First-principles data

At the PBEsol level, Sr2Zn3CdO6 (space group C2) (remark: doubtful) shows a harmonic mean of the directional hole effective masses of 1.064 mₑ.
At the r²SCAN level, Bi$_{2}$SnZn (space group I$\bar{4}$2d, #122) (under uniaxial strain of +1.5% in the [001] direction, other dimensions fixed) shows a mean density of states in a window of roughly ±0.2 eV centred on E$_{F}$ of 0.060 states/eV per atom, a strain energy E$_{s}$ of 1.410 meV per atom and a uniaxial tensile stress (negative in compression) of 0.856 GPa.
At the r²SCAN level, Zn2Si2PAs3 (space group C2) (+2% biaxial strain in the (001) plane) shows a unit-cell edge length a of 12.36 angstrom, a unit cell dimension b of 5.668 angstrom, a cell parameter along the c axis of 5.478 angstrom, a ρ of 4.306 g/cc, an average nearest-neighbour interatomic distance of 2.349 angstrom and a shortest P nearest-neighbour distance of 2.296 angstrom.
At the HSE06 level, AsGa$_{4}$PSb$_{2}$ (space group Pmm2, #25) shows a maximum distance from As to its first-shell neighbors of 2.517 angstrom.
At the HSE12s level, Ni$_{4}$PtZr (space group F$\bar{4}$3m, #216) (P = 2.5 GPa) (remark: without LO-TO splitting) shows a highest Γ-point phonon frequency of 378 1/cm.
At the PET-OMAD-S (machine-learned potential) level, AgCuHgSnSe4 (space group I-4) shows an elastic constant C$_{44}$ of 22.43 GPa, a Poisson's ratio (Voigt–Reuss–Hill average) of 0.374, a speed of sound (longitudinal, polycrystalline) of 3.392 km s⁻¹, a v$_{t}$ (polycrystal) of 1.520 km s⁻¹ and an elastic Debye temperature θ$_{D}$ of 173.2 K.
According to r2SCAN+rVV10, CaCdOSe (space group P6$_{3}$mc, #186) has an E$_{f}$ of -1.85 eV/atom.
At the LDA level, Ga2Si2O7 (space group C2/m) (remark: doubtful: it includes the strain energy of another functional's geometry) shows an E$_{f}$ of -2.70 eV/atom.
At the PBEsol level, At$_{6}$Cs$_{4}$KNa (space group C2/m, #12) shows a theoretical electronic band gap of 2.87 eV.
According to r²SCAN, Mg$_{3}$S$_{2}$Se$_{2}$Zn (space group C2, #5) has a mean nearest-neighbour (NN) distance of magnesium for a coordination number of 4 of 2.509 angstrom and a mean nearest-neighbour (NN) distance of zinc for a coordination number of 4 of 2.412 angstrom.
According to r2SCAN0, AlInLi$_{2}$S$_{2}$Se$_{2}$ (space group C2, #5) has an average volume per atom of 22.4 Å³ per atom.
At the r2SCAN+SOC level, LuTi2Al2Ga2 (space group Imm2) shows an E$_{f}$ of -0.53 eV/atom.
According to r2SCAN+D3(BJ), MoS$_{2}$Se$_{2}$Sn (space group P$\bar{6}$m2, #187) has a ρ of 5.615 g/cc, an average nearest-neighbour interatomic distance of 2.571 angstrom, a unit-cell edge length a of 3.448 angstrom, a cell parameter along the c axis of 12.54 angstrom and a mean distance between the molybdenum site and the 6 closest atoms of 2.476 angstrom.
At the vdW-DF2 level, Mg4ZnTe5 (space group R3m) shows a harmonic mean of the directional hole effective masses of 0.326 mₑ.
At the r²SCAN level, BaMgZn (space group P4/nmm) (remark: doubtful: the average over energy may be far from the value at the Fermi level itself, and can even change the other way) shows a mean density of states in a window of roughly ±0.2 eV centred on E$_{F}$ of 0.748 states/eV per atom.
According to PET-MAD-S 1.6 (machine-learned potential), Ge$_{2}$HfNb$_{2}$Ti (space group I4mm, #107) has an average volume per atom of 17.7 Å³ per atom.
At the PET-OMAD-S (machine-learned potential) level, IrLa$_{2}$Mg$_{4}$Pd (space group Amm2, #38) shows a G$_{VRH}$ of 23.36 GPa, a Hill-averaged Young's modulus of 62.04 GPa, a Poisson's ratio (Voigt–Reuss–Hill average) of 0.328, a speed of sound (longitudinal, polycrystalline) of 3.859 km s⁻¹, a v$_{t}$ (polycrystal) of 1.952 km s⁻¹ and an elastic Debye temperature θ$_{D}$ of 229.7 K.
At the PET-MAD-S 1.6 (machine-learned potential) level, Mg$_{2}$O$_{7}$Zn$_{5}$ (space group R3m, #160) shows a lowest ω$_{opt}$(Γ) (< 0 if imaginary) of 46.60 1/cm, a mean phonon thermal conductivity κ$_{ph}$ at a temperature of 300 K of 32.37 W/mK, a κ$_{L}$ perpendicular to c at 300 K of 36.11 W/mK, a lattice thermal conductivity κ$_{L}$ along c at 300 K of 24.91 W/mK and a mean κ$_{lat}$ of the monoisotopic crystal at T = 300 K of 35.33 W/mK.
According to r²SCAN, CuHg$_{2}$InS$_{4}$ (space group Cm, #8) (keeping the CuHg$_{2}$InSe$_{4}$ lattice) (remark: doubtful: this method may have relaxed the cell to another structure than the given one) has a lowest ω$_{opt}$(Γ) (< 0 if imaginary) of 25.21 1/cm.
According to r²SCAN, CMgScSnTi (space group Pmmm, #47) (+1.5% uniaxial strain parallel to [010]) has a lowest ω$_{opt}$(Γ) (< 0 if imaginary) of 122.5 1/cm.
At the r2SCAN+rVV10 level, InAlSSe (space group Pm) shows a theoretical electronic band gap of 1.69 eV.
According to optB88-vdW, monoclinic C$_{2}$Ca-III has an average volume per atom of 16.2 Å³ per atom. Measurements on C2Ca (P-1) find a volume of 16.32 Å³/atom (diffraction).
According to PBEsol, MgLi2SiTe4 (space group #121) (uniaxially strained by +2% along [100]) has a strain energy E$_{s}$ of 0.747 meV per atom and a uniaxial tensile stress (negative in compression) of 0.418 GPa.
According to r²SCAN, BaO$_{3}$Pb (space group R$\bar{3}$, #148) has a static dielectric constant ε$_{0}$ of 14.5.
According to r²SCAN, Cu$_{3}$Si (space group P6$_{3}$/mmc, #194) has a mean density of states in a window of roughly ±0.2 eV centred on E$_{F}$ of 0.256 states/eV per atom.
At the rMS-RPBEl level, MoWO5 (space group Amm2) shows a mean density of states in a window of roughly ±0.2 eV centred on E$_{F}$ of 0.321 states/eV per atom.
At the PBEsol level, Ba$_{2}$Hf$_{2}$O$_{7}$Sr (space group I4/mmm, #139) shows an average volume per atom of 15.3 Å³ per atom.
According to PBEsol, CaZnGa (space group P63/mmc) has an E$_{f}$ of -0.42 eV/atom.
According to PET-OMAD-S (machine-learned potential), PtAg3 (space group P4/mmm) has a G$_{VRH}$ of 46.24 GPa, a Hill-averaged Young's modulus of 125.1 GPa, an elastic constant C$_{11}$ of 237.6 GPa, an elastic constant C$_{12}$ of 74.84 GPa, an elastic constant C$_{13}$ of 121.9 GPa and an elastic constant C$_{33}$ of 166.1 GPa.
According to r²SCAN, IrNb (space group P2/m, #10) (remark: without LO-TO splitting) has a highest Γ-point phonon frequency of 205 1/cm.
According to MACE-MPA-0 (machine-learned potential), BeMg$_{2}$Se$_{3}$ (space group Cc, #9) has an E$_{f}$ of -1.07 eV/atom.
At the SevenNet-l3i5 (machine-learned potential) level, Pb$_{2}$S$_{3}$SeSn$_{2}$ (space group Cm, #8) (remark: without LO-TO splitting) shows a highest Γ-point phonon frequency of 214 1/cm.